First-principles data

Q: What does SevenNet-0+D3(BJ) (machine-learned potential) give for InNbO4 [#44]?
A: The formation energy from the elements is -2.07 eV per atom.

Q: What does DFT (PBEsol) give for Rb4HCl3 [#74]?
A: The formation energy from the elements is -1.53 eV per atom.

Task: estimate the DFT (PBE) result for PtTe [#166] (remark: doubtful: it includes the strain energy of another functional's geometry).
Answer: formation energy from the elements -0.32 eV per atom

Q: What does MACE-MPA-0 (machine-learned potential) give for Ti4InAlO2 [P-6m2]?
A: The formation energy from the elements is -1.44 eV per atom.

Q: What does PET-MAD-S 1.6 (machine-learned potential) give for BeZn2S2Se [#44]?
A: The formation energy from the elements is -1.03 eV per atom.

Q: What does revPBE give for Ta4Co7Cu [#12]?
A: The formation energy from the elements is -0.13 eV per atom.

Task: estimate the DFT (PBE) result for In5N2Sb3 [#119].
Answer: formation energy from the elements 0.26 eV per atom

Task: estimate the DFT (PBE) result for BaCaV2O6 [#187].
Answer: formation energy from the elements -2.55 eV per atom

Q: What does MACE-MPA-0 (machine-learned potential) give for CoAuSn2 [#164]?
A: The formation energy from the elements is -0.13 eV per atom.

Q: What does DFT (PBEsol) give for Ba2ZrSnO6 [#123]?
A: The formation energy from the elements is -2.87 eV per atom.

Task: estimate the DFT (PBE) result for wurtzite GaSb.
Answer: formation energy from the elements -0.16 eV per atom
Experiment gives GaSb (F-43m) a formation enthalpy of -41.9 kJ/mol.

Task: estimate the WC result for CsAlO2 [#227].
Answer: formation energy from the elements -2.56 eV per atom